First-principles data

Within r²SCAN+rVV10, AlSb2Te2Cl4 [P-1, No. 2] is found to have a ΔH_f of -1.04 eV/atom.

UNi2Si2 [P4/nmm, No. 129] was studied in r2SCAN, where its V/N equals 14.8 A^3/atom. In experiments on UNi2Si2 (I4/mmm), the volume is 15.01 Å³/atom (diffraction).

Within PBE, NbRh [P4/mmm] is found to have a V/N of 15.9 A^3/atom. In the lab, NbRh (P4/mmm) shows a volume of 15.38 Å³/atom (diffraction).

Zn2GeTe4 [I-42m, No. 121] was studied in HSE06, where its computed direct band gap equals 1.62 eV.

CsRb2TaS4 [P213] was studied in HSE06, where its computed VBM–CBM gap equals 3.97 eV.

lutetium dodecaboride (LuB12) [Fm-3m, No. 225] was studied in PBE, where its ΔH_f equals -0.24 eV/atom.

MnO2H [C2/m, No. 12] was studied in r2SCAN, where its net magnetic moment μ equals 0.00 Bohr magnetons per atom.

Within PBE, LiTlS2 [I-42d, No. 122] is found to have a net magnetic moment μ of 0.00 Bohr magnetons per atom.

MnU2N2 [I4/mmm, No. 139] was studied in r²SCAN+rVV10, where its largest local moment equals 4.19 μ_B, its magnetisation μ_0M equals 0.07 T, its magnitude of the spin polarization at the Fermi level equals 27 % and its E(lowest non-FM order) − E(FM) equals -142 meV per magnetic atom.

Within r²SCAN+rVV10, rutile (titanium dioxide) is found to have a net magnetic moment μ of 0.00 Bohr magnetons per atom.

CoNiSb2 [P-3m1, No. 164] was studied in r²SCAN+rVV10, where its ΔH_f equals -0.16 eV/atom.

Within r²SCAN+U, manganese metavanadate (MnV2O6) [C2/m, No. 12] is found to have a largest local moment of 4.03 μ_B, a magnetisation μ_0M of 0.00 T and an E(lowest non-FM order) − E(FM) of -21 meV per magnetic atom.

CsAlGeO4 [P31c, No. 159] was studied in PBE, where its mass density equals 4.00 g/cc, its energy above the lowest-energy combination of other phases equals -36 meV/atom and its E_coh per atom equals 5.14 eV/atom.

KMgBr3 [Pm-3m] was studied in r2SCAN, where its ΔH_f equals -1.78 eV/atom.

Within PBE, Rb4K5Br9 [I4/mmm] is found to have a mass density of 1.84 g/cc, an energy above the lowest-energy combination of other phases of 57 meV/atom and an E_coh per atom of 2.82 eV/atom.

Within r²SCAN+U, BaNiO2 [P21/m, No. 11] is found to have a largest local moment of 1.56 μ_B and a magnetisation μ_0M of 0.35 T.